Simulation summary

Within HSE06 hybrid DFT, TiRbBr₃ (space group P6₃/mmc, No. 194) ((112̄0) plane strained biaxially by -0.8%) (remark: doubtful: the k-mesh, or the interpolation on it, may be too coarse) is found to have a maximum atom-resolved spin moment of 0.761 Bohr magnetons.

Within HSE12s, Cu2ZnTiS4 (space group I-4) is found to have an elastic stiffness coefficient c33 of 95.32 GPa, an elastic stiffness coefficient c44 of 31.02 GPa, a Poisson's ratio (Voigt–Reuss–Hill average) of 0.351, a polycrystalline longitudinal sound velocity of 5.151 km s⁻¹, an aggregate shear-wave velocity VS of 2.470 km s⁻¹ and a θD from elastic constants of 307.8 K.

Within HSE06 hybrid DFT, Al₂B₄As₃PSb₂ (space group Cm, No. 8) (uniaxial strain ∥ [010]: +3%) is found to have an electron band mass of 0.33 mₑ.

Within r2SCAN meta-GGA, Cd₅S₄Se (space group I4/m, No. 87) (uniaxial strain ∥ [001]: -1%) is found to have an a-axis lattice constant of 8.730 angstrom, a unit-cell edge length c of 5.457 angstrom, a volumetric mass density of 6.143 g cm⁻³, an average nearest-neighbor distance of 2.700 angstrom, a smallest first-neighbour distance of sulfur of 2.693 angstrom and a longest S–neighbour distance in the first coordination sphere of 2.773 angstrom.

Within DFT (PBEsol), anatase TiO2 (space group I41/amd) (-3% biaxial strain in the (001) plane) is found to have a calculated minimum direct band gap of 2.674 eV. Experimentally, unstrained TiO2 (anatase, I41/amd) has a smallest direct gap of 3.98 eV (experiment quoted from earlier work).

Within WC, Si₃Bi₄ (space group P4̄3m, No. 215) is found to have a polycrystalline longitudinal sound velocity of 3.057 km s⁻¹, an aggregate shear-wave velocity VS of 1.583 km s⁻¹ and a θD from elastic constants of 167.8 K.

Within MACE-MPA-0 (machine-learned potential), LiLuPtGe (space group F-43m) (remark: without LO-TO splitting) is found to have an ω_max(Γ) of 403 cm^-1.

Within DFT (PBEsol), GaSe₂ (space group P1, No. 1) is found to have a Poisson's ratio (Voigt–Reuss–Hill average) of 0.207, a polycrystalline longitudinal sound velocity of 3.183 km s⁻¹, an aggregate shear-wave velocity VS of 1.934 km s⁻¹ and a θD from elastic constants of 220.7 K.